DFT results

tetragonal AgPtLu2 (No. 123) / DFT-PBEsol / Θ_D (elastic): 204.4 K
tetragonal InMo3 (No. 123) / SOGGA / cell volume per atom: 17 Å³ per atom
Y3LuGa3B (Cm) / DFT-PBEsol / transverse wave speed c_T in a polycrystalline solid: 2.743 km s⁻¹ / Θ_D (elastic): 328.5 K
tetragonal Y2La3Mg (No. 123), -0.75% strain applied along the [110] axis / DFT-PBEsol / electronic density of states near the Fermi level (within about 0.2 eV): 1.436 states/eV per atom / energy difference ΔE with respect to the unstrained lattice: 0.215 meV per atom / uniaxial tensile stress (negative in compression): -0.165 GPa
cubic KRbO (No. 216) / DFT (LDA) (remark: doubtful) / hole effective mass (harmonic mean over directions): 2.931 m_e
monoclinic LaInRb2S4 (No. 10) / optPBE-vdW / lowest optical-branch frequency at the BZ center (negative for an imaginary mode): 53.84 cm^-1
Heusler Fe2MnSi, (110) plane strained biaxially by -0.8% / hybrid DFT (HSE06) (remark: doubtful) / energy difference ΔE with respect to the unstrained lattice: -83.08 meV per atom / average in-plane stress (tensile positive): -1.635 GPa
2H-MoTe2 (No. 194), shear strain of +4.5% between the [1-100] and [0001] directions / GW (G0W0@PBEsol) / calculated E_g^dir: 1.273 eV; vs measured: unstrained MoTe2 (P63/mmc): smallest direct gap = 1.06 eV (spectroscopic ellipsometry)
trigonal NiAgSb2 (No. 164) / hybrid DFT (HSE06) / calculated E_g: 0.0 eV
CdZn4Se2Te3 (R3m) / DFT (LDA) (remark: doubtful: it includes the strain energy of another functional's geometry) / E_f: -0.5 eV atom⁻¹
hexagonal Mo2P3 (No. 187), (0001) plane strained biaxially by +2.25% / hybrid DFT (HSE06) / electronic density of states near the Fermi level (within about 0.2 eV): 0.140 states/eV per atom / energy difference ΔE with respect to the unstrained lattice: 14.74 meV per atom / average in-plane stress (tensile positive): 6.671 GPa
tetragonal GaLi2BO4 (No. 82) / DFT-PBEsol (remark: doubtful) / hole effective mass (harmonic mean over directions): 2.455 m_e
rhombohedral Ti2CAs (No. 160) / PET-MAD-S 1.6 (machine-learned potential) / cell volume per atom: 13 Å³ per atom
orthorhombic ordered Rb0.5Na0.5HI2 (No. 23) / DFT-PBEsol / transverse wave speed c_T in a polycrystalline solid: 1.014 km s⁻¹ / Θ_D (elastic): 103.8 K
NbW2Si6 (C222) / DFT-PBEsol / lowest optical-branch frequency at the BZ center (negative for an imaginary mode): 148.8 cm^-1 / electron-phonon coupling parameter: 0.257 / electronic MFP λ_e (T = 300 K): 8.841 nm
monoclinic ordered Ba0.25Ca0.75ZnGe (No. 12), -1.6% strain applied along the [001] axis / PET-OMAD-S (machine-learned potential) (remark: without LO-TO splitting) / highest phonon wavenumber at q = 0 (without LO–TO splitting): 243 cm^-1